First-principles data

Q: What does r2SCAN+rVV10 give for PbCuScS3 [Cmcm]?
A: The static dielectric constant is 74.

Q: What does HSE06 hybrid DFT give for Al₁₀SiO₁₇ [P6₃mc, #186]?
A: The static dielectric constant is 7.

Task: estimate the r2SCAN meta-GGA result for monoclinic scandium oxyfluoride.
Answer: static dielectric constant 12

Q: What does r2SCAN meta-GGA give for Cd(SeCN)2 [P21/c]?
A: The static dielectric constant is 15.

Task: estimate the r2SCAN+D4 result for Al₃AsO₆ [P3̄, #147].
Answer: static dielectric constant 8

Q: What does r2SCAN meta-GGA give for Mg3SbN [Pm-3m]?
A: The static dielectric constant is 25.

Q: What does r2SCAN+rVV10 give for Li3AlF6 [Pna21]?
A: The static dielectric constant is 7.

Q: What does r2SCAN meta-GGA give for CsNa2BN2 [I4/mmm]?
A: The static dielectric constant is 10.

Q: What does r2SCAN meta-GGA give for samarium indium oxide (SmInO₃) [P6₃cm, #185]?
A: The static dielectric constant is 13.

Q: What does r2SCAN meta-GGA give for Ba2ZrTiO6 [Fm-3m]?
A: The static dielectric constant is 130.

Task: estimate the r2SCAN+rVV10 result for sulvanite-type copper tantalum selenide [P4̄3m, #215].
Answer: static dielectric constant 7

Task: estimate the r2SCAN+D4 result for tetragonal lanthanum oxychloride [P4/nmm, #129].
Answer: static dielectric constant 15
Measurements on LaOCl (P4/nmm) find a static permittivity of 10.8 (nanostructure, along c).